Simulation summary

* CsRb3Cl2Br2 (I4/mmm, No. 139): DFT-LDA min. optical phonon freq. at Γ (imag. as negative) 29.86 cm-1
* stannite Cu2ZnGeTe4, under biaxial strain of +0.5% in the (001) plane: r2SCAN meta-GGA V/N 27.3 A^3/atom
* Tl3SbTe3 (R3m), +6.75% shear strain between [0001] and [11-20]: DFT (PBE) computed minimum vertical band gap 0.193 eV
* Sr2MgWO6 (I4/m), -1% uniaxial strain along [001]: DFT-LDA average lateral strain 0.305 %
* KBiZr2O6 (I-42m, No. 121), 4.5 GPa: DFT-LDA V/N 12.9 A^3/atom
* SnGeS2Te2 (Pm, No. 6): DFT-LDA computed VBM–CBM gap 0.00 eV
* ordered Ta0.5Nb0.5N (C2/m, No. 12), uniaxially strained by -1.6% along [100]: r2SCAN meta-GGA computed VBM–CBM gap 0.00 eV
* VSe2, freestanding sheet: r2SCAN meta-GGA (remark: doubtful) E_vac − EF 4.93 eV
* Zr3GeO8 (Immm, No. 71), uniaxially strained by +1% along [010]: rigid-ion Morse (force field) V/N 12.1 A^3/atom; vs experimental value: unstrained Zr3GeO8 (I-42m): volume 10.91 Å³/atom (diffraction)
* HfSiCSn (R3m): rVV10 min. optical phonon freq. at Γ (imag. as negative) 23.09 cm-1
* Al3InP4 (Amm2), Ima2 order: GFN1-xTB (tight binding) total-energy difference E − E(ordered P-43m) 3.863 meV atom⁻¹
* C (P43212): non-SCC DFTB (tight binding) bulk modulus B 384 GPa; vs experimental value: C (diamond, Fd-3m): bulk modulus 442 GPa (isothermal)
* AgAl7 (C2/m, No. 12), 3 GPa: DFT (PBEsol) V/N 15.7 A^3/atom
* S (P3121), at 1.5 GPa: PBE+D4 V/N 21.2 A^3/atom; vs experimental value: S (Fddd) at ambient pressure: volume 25.32 Å³/atom (diffraction)
* ScHfMo2Ga2 (Amm2, No. 38), uniaxially strained by -3% along [010]: DFT (PBEsol) E_strained − E_unstrained 8.854 meV atom⁻¹, uniaxial tensile stress (negative in compression) -5.527 GPa
* Y2Sc2AlN5 (R3m, No. 160): DFT (PBEsol) formation enthalpy -1.74 eV atom⁻¹